{"formula": "Zn₅Cd₃S₆Te₂", "sg": "P3m1, trigonal", "xc": "Stillinger-Weber (force field)", "min. optical phonon freq. at Γ (imag. as negative) [cm-1]": 29.79}
{"formula": "Cu₆Rh", "sg": "R-3m, rhombohedral", "xc": "MACE-MPA-0 (machine-learned potential)", "min. optical phonon freq. at Γ (imag. as negative) [cm-1]": 88.87}
{"formula": "Ga₅AlCu₂Ce₂", "sg": "Amm2, orthorhombic", "xc": "PET-OMat-S (machine-learned potential)", "min. optical phonon freq. at Γ (imag. as negative) [cm-1]": 54.62}
{"formula": "rocksalt RbF", "sg": "Fm-3m, cubic", "case": "+1% uniaxial strain along [001]", "experimental value": "unstrained RbF (Fm-3m): electronic permittivity = 1.93 (square of refractive index), refractive index = 1.398 (at 589.3 nm, immersion method)", "xc": "DFT-PBEsol", "min. optical phonon freq. at Γ (imag. as negative) [cm-1]": 136.1, "orientationally averaged electronic relative permittivity εr,∞": 2.137, "directionally averaged long-wavelength refractive index": 1.462, "optical anisotropy Δn (ne − no)": -0.002}
{"formula": "AlRhSr₂", "sg": "R3m, rhombohedral", "xc": "DFT (LDA)", "min. optical phonon freq. at Γ (imag. as negative) [cm-1]": 76.01}
{"formula": "NiMnSc₂", "sg": "P4/mmm, tetragonal", "xc": "PET-OMat-S (machine-learned potential)", "min. optical phonon freq. at Γ (imag. as negative) [cm-1]": 142.7}
{"formula": "BiZrLu", "sg": "P4/nmm, tetragonal", "xc": "DFT-PBEsol", "min. optical phonon freq. at Γ (imag. as negative) [cm-1]": 54.63}
{"formula": "Zn₄Pd₅Ta", "sg": "P4/mmm, tetragonal", "xc": "DFT-PBEsol", "min. optical phonon freq. at Γ (imag. as negative) [cm-1]": 50.71}
{"formula": "Rh₂MnY", "sg": "P4/mmm, tetragonal", "xc": "DFT-PBEsol", "min. optical phonon freq. at Γ (imag. as negative) [cm-1]": 102.5}
{"formula": "ZnAs₂Te", "sg": "R3m, rhombohedral", "xc": "BEEF-vdW", "min. optical phonon freq. at Γ (imag. as negative) [cm-1]": 45.39}
{"formula": "VNb₃C₃", "sg": "R3m, rhombohedral", "xc": "MACE-MPA-0 (machine-learned potential)", "min. optical phonon freq. at Γ (imag. as negative) [cm-1]": 88.43}
{"formula": "ZnMg₂S₂Se", "sg": "I4mm, tetragonal", "xc": "DFT-PBEsol", "min. optical phonon freq. at Γ (imag. as negative) [cm-1]": -67.84, "strong-absorption edge at α = 10 × 10⁴ cm⁻¹ [eV]": 3.101, "optical reflectivity at a wavelength of 589 nm [%]": 26.05, "real part of the complex refractive index at 589 nm": 3.077, "extinction coefficient κ (λ = 589 nm)": 0.146, "real part of the complex refractive index at 193 nm": 2.390}